Q: What does GGA-PBEsol give for Fe_Ni in L12 SnNi3 (1 in 24)?
A: The density of states N(E) averaged over approximately EF ± 0.4 eV is 0.745 states/eV per atom, the spin polarisation near the Fermi level is -16.89 %, the total magnetic moment per cell is 3.199 Bohr magnetons and the highest spin moment of any atom is 2.403 Bohr magnetons.

Q: What does PET-OMat-S (machine-learned potential) give for trigonal Zn2MgN2 in P-3m1?
A: The formation enthalpy is -0.2 eV per atom.

Q: What does PET-OMat-S (machine-learned potential) give for the (100) surface of Ta2Ni3 in P4/nmm (7.8 Å film)?
A: The γ_surf is 2.8 J m-2.

Q: What does HISS give for monoclinic V2PtSe6 in C2/m?
A: The highest spin moment of any atom is 1.762 Bohr magnetons.

Task: estimate the HSE12s result for orthorhombic CoZrHf2 in Cmc21.
Answer: calculated band gap 0.0 eV

Task: estimate the mBEEF result for the (110) surface plane of tetragonal FeRu2Nb in P4/mmm (4.4 Å film) (remark: doubtful: it includes the strain energy of another functional's geometry).
Answer: γ_surf 2.2 J m-2

Q: What does HSE06+D3(BJ) give for a two-dimensional crystal of monoclinic VMo3Se7Te in Cm (2 layers)?
A: The density of states N(E) averaged over approximately EF ± 0.2 eV is 0.351 states/eV per atom.

Task: estimate the HSE12s result for neutral Sn_Au (11-fold site) in monoclinic Sn2Au3Ca2 in C2/m (42-atom cell).
Answer: density of states N(E) averaged over approximately EF ± 0.4 eV 0.249 states/eV per atom

Q: What does r²SCAN give for Y_La in cubic Bi4La3Ca in Pm-3m (1 in 12)?
A: The substitutional energy is 0.4 eV.

Task: estimate the r²SCAN result for Pt2Pd8Sn in P-1.
Answer: density of states N(E) averaged over approximately EF ± 0.4 eV 1.112 states/eV per atom

Task: estimate the EAM (force field) result for AgCu6 in R-3.
Answer: minimum optical phonon frequency ω_min at the Γ point (imaginary modes negative) 113.4 cm-1

Q: What does GGA-PBEsol give for the (100) surface plane of tetragonal In2BP3 in I-4m2 (7.5 Å film)?
A: The electron work function is 4.7 eV.

Task: estimate the r²SCAN result for the (100) surface plane of tetragonal AuTaHf in P4/nmm (8.6 Å film).
Answer: mean nearest-neighbor separation 2.770 angstrom, slab thickness between the outermost nuclei 6.915 angstrom and shortest interatomic distance 2.698 angstrom

Task: estimate the HISS result for the (11-20) surface plane of rhombohedral SnAlS2 in R-3m (5.2 Å film).
Answer: calculated band gap 0.0 eV

Task: estimate the r²SCAN result for P_O (1-fold site) in orthorhombic vanadium pentoxide in Pmmn (1 in 20) (remark: doubtful).
Answer: substitutional energy 1.8 eV

Q: What does HISS give for the (11-20) surface of AgCl in R3m (8.4 Å film)?
A: The calculated direct band gap is 3.725 eV.
Experimentally, bulk AgCl (Fm-3m) has a smallest direct gap of 5.1 eV (roughly, at an unstated temperature, from the absorption edge).

Task: estimate the GGA-PBEsol result for the (110) surface plane of triclinic CuY3O6 in P-1 (5.8 Å film).
Answer: γ_surf 0.9 J m-2

Task: estimate the GGA-PBEsol result for Ge_N (5-fold site) in orthorhombic Li2CsH6N3 in Cmcm (1 in 12).
Answer: total magnetic moment per cell 1 Bohr magnetons

Q: What does HISS give for neutral V_S (site 2 of 3) in monoclinic Cd5PbS3Te3 in Cm (36-atom cell)?
A: The calculated largest energy gap near the Fermi level is 1.919 eV and the calculated E_gap (HOMO-LUMO) is 1.919 eV.

Task: estimate the HSE06 result for trigonal TiSi3C4 in P3m1 (remark: doubtful: it includes the strain energy of another functional's geometry).
Answer: formation enthalpy -0.3 eV per atom

Q: What does r²SCAN give for monoclinic Rb2TeBr2Cl2I2 in C2/m?
A: The incompressibility is 10 GPa.

Task: estimate the HSE06 result for tetragonal ordered Hf2.5Ti0.5ZrO in I4/mmm.
Answer: calculated band gap 0.0 eV

Task: estimate the r²SCAN+D3(BJ)-ATM result for Ir_V in tetragonal V2WO6 in P42/mnm (1 in 8) (remark: doubtful: it includes the strain energy of another functional's geometry).
Answer: substitutional energy 5.1 eV

Q: What does PBEsol+DMFT give for L10 PtNi in P4/mmm?
A: The calculated band gap is 0.0 eV.
When Pt0.5Ni0.5 (alloy, disordered fcc, Fm-3m) is measured, the band gap is 0 eV (a metal, no gap).